PET-OMAD-S (machine-learned potential) predicts that tetragonal Al3As2Sb (I-4m2, #119) (+2% (001) biaxial strain) has an E(ε) − E(0) of 4.904 meV/atom and an average in-plane stress (tensile positive) of 1.583 GPa.
GGA-PBEsol gives beta-Ga2O3 a ΔE relative to R-3c of -8.68 meV/atom.
PET-MAD-S 1.6 (machine-learned potential) predicts that a sheet of SnZnSSe (using the SnCdSSe cell parameters) (remark: doubtful: it relaxed to a cell whose proportions differ from the given one's by over 8%; without LO-TO splitting) has a highest-frequency Γ mode without LO–TO splitting of 297 cm-1.
GGA-PBE predicts that trigonal In2AlSbAs2 (P3m1, #156) has a volume of 29.6 Å³/atom.
HSE06@PBE gives monoclinic GeSiN2O (P21, #4) ((100) biaxial strain, ε∥ = +3%, ε⊥ = 0) a computed Eg of 4.52 eV.
GGA-PBE gives monoclinic Y6ScAlN8 (C2/m, #12) (remark: doubtful: it includes the strain energy of another functional's geometry) a formation energy per atom of -1.57 eV atom⁻¹.
r²SCAN gives monoclinic Zr4AgCu (C2/m, #12) ((010) biaxial strain, ε∥ = +2.25%, ε⊥ = 0) a mean nearest-neighbour distance of 2.961 Å, a shortest Cu–X distance (X in the first shell) of 2.938 Å and a distance from Cu to its farthest first-shell neighbor of 3.337 Å.
GGA-PBEsol gives GaP a volume of 20.1 Å³/atom. In experiments on GaP (F-43m), the volume is 20.24 Å³/atom (diffraction).
GGA-PBE predicts that NbTiO4 (Pc) (remark: doubtful: it includes the strain energy of another functional's geometry) has a formation energy per atom of -2.70 eV atom⁻¹.
GGA-PBE predicts that orthorhombic Ti3Nb (Imm2, #44) (-2% (100) biaxial strain) has a volume of 17.1 Å³/atom.
GGA-PBEsol predicts that orthorhombic Pt3In3Ga2 (Pmm2, #25) has a calculated density of 11.45 g/cm³, a mean nearest-neighbour distance of 2.636 Å, a cell parameter a of 3.573 Å, a b-axis length of 6.989 Å, a cell length c of 6.209 Å and an avg. NN distance at the In site (12 neighbors) of 3.116 Å.
HSE predicts that perovskite KNiF3 (+3% (001) biaxial strain) has a magnetization M of 0.00 μ_B/atom.